Simulation summary

[AM05] Ga₅CuRu₄ (P4/mmm): density of states within about 0.2 eV of the Fermi energy = 0.634 states/eV per atom
[DFT (PBEsol)] PbInFe (Ima2): volumetric mass density = 10.63 g/cm^3, average distance from each atom to its closest neighbor = 2.747 angstrom, lattice constant a = 5.278 angstrom, lattice constant b = 6.697 angstrom, c = 6.682 angstrom, ⟨dNN⟩ (In site, 15-fold coordination) = 3.231 angstrom
[HSEsol] C₁₀H₂₂MnN₄O₁₆P₄ (P1̄), at 7.5 GPa (remark: doubtful): harmonic average of the effective mass of holes over crystal directions = 8.791 m_0
[HSE06 hybrid DFT] FeRuSrO₆ (P3̄1c) (remark: doubtful: it includes the strain energy of another functional's geometry): ΔE relative to the P312 configuration = -0.515 meV per atom
[AM05] AuW₃ (Pm3̄n), +1.6% uniaxial strain along [111]: E(ε) − E(0) = 1.588 meV per atom, longitudinal stress in uniaxial tension (+) or compression (−) = 2.315 GPa
[HSE06 hybrid DFT] FeLaSe₃ (Pnma), spins alternating (110) planes: calculated minimum direct band gap = 0.967 eV, maximum atom-resolved spin moment = 3.760 μB
[WC] W₅TiGe₂ (P4̄m2), at 12 GPa: density of states within about 0.2 eV of the Fermi energy = 0.420 states/eV per atom
[EAM (force field)] PdPtCoFe (Pmmm): lowest zone-centre optic mode frequency (negative when imaginary) = 118.3 cm-1
[SevenNet-l3i5 (machine-learned potential)] MnCo2Se4 (C2/m): atomic volume = 16.9 Å3/atom
[r2SCAN meta-GGA] YPdAu4 (Cmcm): volumetric mass density = 14.66 g/cm^3, average distance from each atom to its closest neighbor = 2.753 angstrom, lattice constant a = 5.589 angstrom, lattice constant b = 16.59 angstrom, c = 4.803 angstrom, closest interatomic contact involving gold = 2.707 angstrom
[WC] BiNaCl₆ (R3̄m): calculated minimum direct band gap = 0.763 eV
[r2SCAN meta-GGA] Ga₅N₃PAs (R3m) (remark: doubtful): density of states within about 0.2 eV of the Fermi energy = 0.040 states/eV per atom
[HSE06 hybrid DFT] SnPb2TeO4Br2 (Amm2), -1.2% biaxial strain in the (100) plane: lattice constant a = 5.572 angstrom, lattice constant b = 5.605 angstrom, c = 12.85 angstrom, volumetric mass density = 7.320 g/cm^3, average distance from each atom to its closest neighbor = 2.370 angstrom, shortest Te–neighbor distance in the first coordination shell = 1.992 angstrom
[r2SCAN meta-GGA] InHfLu (P4/nmm): E_f = -0.29 eV per atom
[SCAN+rVV10] CS2 (Cmce), at 0.5 GPa: calculated band-gap energy = 3.04 eV
[DFT (PBEsol)] Ni₂Fe₃Mn₂ (I4mm), -1% biaxial strain in the (110) plane (remark: doubtful): mean biaxial stress (tension positive) = -2.978 GPa
[HSE06 hybrid DFT] Pb₂SiS₄ (lead thiosilicate) (P2₁/m): calculated minimum direct band gap = 2.601 eV
[SOGGA] La2Zn5Al3 (P-4m2), at 1.5 GPa: atomic volume = 18.9 Å3/atom
[MACE-MPA-0 (machine-learned potential)] Ta2Nb3Pd (Cmmm) (remark: without LO-TO splitting): highest Γ-point phonon frequency = 183 cm-1
[r2SCAN meta-GGA] TiBi2 (Pnma): density of states within about 0.4 eV of the Fermi energy = 0.569 states/eV per atom
[HSE06+D3] C₁₆H₄Cl₄N₄ (P1̄): calculated band-gap energy = 2.36 eV
[DFT (PBEsol)] Bi₂CdMgLi₂ (P4̄m2): incompressibility = 35 GPa
[rVV10] C₁₈H₁₆Cl₂N₄O₂S₂ (P1̄): E_f = -0.22 eV per atom
[PET-OMAD-S (machine-learned potential)] Zn₄AuPt₃ (P4/mmm): atomic volume = 14.3 Å3/atom
[HSE06 hybrid DFT] GaZr₅HfSb₂ (Amm2), -1% biaxial strain in the (001) plane: calculated band-gap energy = 0.00 eV
[vdW-DF] LaAu3O4 (Pm-3n) (remark: without LO-TO splitting): highest Γ-point phonon frequency = 414 cm-1
[DFT (PBEsol)] ScInN₂ (P6̄m2): ΔE relative to the P3̄m1 ordered structure (50% unlike pairs) = 33.52 meV per atom
[DFT (PBEsol)] RhV₂ (I4/mmm): atomic volume = 13.2 Å3/atom
[MN12-L] PdTa₃ (Cmmm), at 12 GPa: density of states within about 0.2 eV of the Fermi energy = 0.854 states/eV per atom, ⟨vF⟩ = 4.426 10⁵ m/s
[HSE06+D3] C₄H₂₀B₄Cl₂N₂O₆ (P1̄), at 2 GPa: calculated band-gap energy = 5.30 eV
[DFT (PBEsol)] epsilon-Fe₃Ge, -3.6% biaxial strain in the (0001) plane: lattice constant a = 4.876 angstrom, c = 4.238 angstrom, volumetric mass density = 9.141 g/cm^3, average distance from each atom to its closest neighbor = 2.413 angstrom, shortest Ge–neighbor distance in the first coordination shell = 2.438 angstrom, maximum first-shell Ge–neighbour separation r_max = 2.555 angstrom [measured: unstrained Fe3Ge (P63/mmc): a = 5.175, c = 4.226 Å]
[HSE06 hybrid DFT] half-Heusler BiNiEr (F4̄3m): net magnetization = 1.00 μ_B/atom